Calculated properties

| formula | symmetry | case | theory | remark | result | experiment |
|---|---|---|---|---|---|---|
| RbMnSb | P4/nmm | - | HSE06 | - | theoretical minimum vertical band gap 1.657 eV; maximum site-projected spin moment 4.344 μ_B | ordered moment 4.22 μB (for Mn, at 9.9 K, by neutron diffraction) |
| RuFe3Zn4 | P4/mmm | - | r²SCAN | - | atomic volume 12.9 Å³ per atom | - |
| Hg5SeTe4 | I-4m2 | - | PBEsol | - | E_f -0.15 eV/atom | - |
| ecandrewsite (zinc metatitanate) | - | R-3 order with 25% unlike pairs | MACE-MPA-0 (machine-learned potential) | - | atomic volume 10.7 Å³ per atom | - |
| C32H16O6 | P21/c | at 1 GPa | M06-SX | - | theoretical minimum vertical band gap 1.720 eV | - |
| PdTaF6 | Fm-3m, cubic | - | SCAN | - | theoretical energy gap 0.00 eV | - |
| Ba2Ru2O7 | Fd-3m | - | SevenNet-0 (machine-learned potential) | - | Voigt–Reuss–Hill shear modulus 53.34 GPa; Young's modulus (Voigt–Reuss–Hill average) 141.7 GPa; C11 194.5 GPa; C12 109.2 GPa; C44 61.94 GPa; polycrystalline Poisson's ratio ν (Hill average) 0.328 | - |
| Hf4Fe4Au2Rh2AlIn3 | Fmm2, orthorhombic | - | PBEsol | doubtful | E_f -0.36 eV/atom | - |